DFT results

We ran rVV10 on monoclinic ordered GeS0.5Te0.25Se0.25 [Pm] (superlattice, 1/1 stacking) and found that its mean distance from Te to its 3 nearest neighbours is 2.799 Å and its mean distance from Se to its 3 nearest neighbours is 2.632 Å. We ran DFT (LDA) on a sheet of MoSe2 (two layers, turned 180°, Se over Se) and found that its electron affinity is 4.12 eV. When orthorhombic YMnCo [Imma] is calculated with DFT-PBEsol, the formation energy is -0.06 eV per atom. When monoclinic SrSeO3 [P2_1/m] is calculated with revPBE+D3(BJ) (remark: doubtful), the mean electron effective mass is 1.24 electron masses. When monoclinic Ru2NiPtGeSi3 [Pm] (superlattice, 1/1 stacking) is calculated with rSCAN (remark: doubtful: it includes the strain energy of another functional's geometry), the formation energy is -0.52 eV per atom. We ran DFT-PBE on tetragonal NiPtAg2Cu4 [P4/mmm] (superlattice, 2/2 stacking) and found that its computed band gap is 0.00 eV. When an atomically thin sheet of CdF2 (parallel-stacked bilayer with F directly above non-interfacial F) is calculated with PBE+D3(BJ), the binding energy of the two layers is 0.198 J/m². We ran DFT-PBEsol on CoNiGeSi [Pm] and found that its density of states within about 0.4 eV of the Fermi level is 0.382 states/eV per atom. We ran GFN1-xTB (tight binding) on 2H-WSe2 and found that its volume is 18.9 Å³ per atom. In the lab, it shows a volume of 20.15 Å³/atom (diffraction). We ran DFT-PBEsol on Al4SbAsBi2 [P-4m2] (1 + 1 superlattice) and found that its formation energy is -0.04 eV per atom. We ran DFT-PBE on trigonal InAlNSb [P3m1] and found that its formation energy is 0.02 eV per atom. When orthorhombic InAlGaN3 [Pmm2] (superlattice, 1/1 stacking) is calculated with PET-MAD-S 1.6 (machine-learned potential), the volume is 12.3 Å³ per atom. When trigonal WSeS [P-3m1] (superlattice, 2/2 stacking) is calculated with DFT (LDA), the mean electron effective mass is 0.47 electron masses. When tetragonal ordered PbSnTe0.5S0.5Se [P4/mmm] (superlattice, 1/1 stacking) is calculated with DFT-PBEsol, the bulk modulus is 53 GPa. When an atomically thin sheet of CuI (180°-twisted bilayer with I in the hollow position) is calculated with PBE+D3(BJ), the electron affinity is 2.81 eV. When trigonal ZrWSSe3 [P-3m1] (superlattice, 2/2 stacking) is calculated with rVV10, the density is 6.585 g/cm³, the mean distance to the nearest neighbour is 2.609 Å, the lattice constant a is 3.507 Å, the lattice constant c is 25.76 Å, the mean distance from Zr to its 6 nearest neighbours is 2.636 Å and the mean distance from W to its 6 nearest neighbours is 2.607 Å.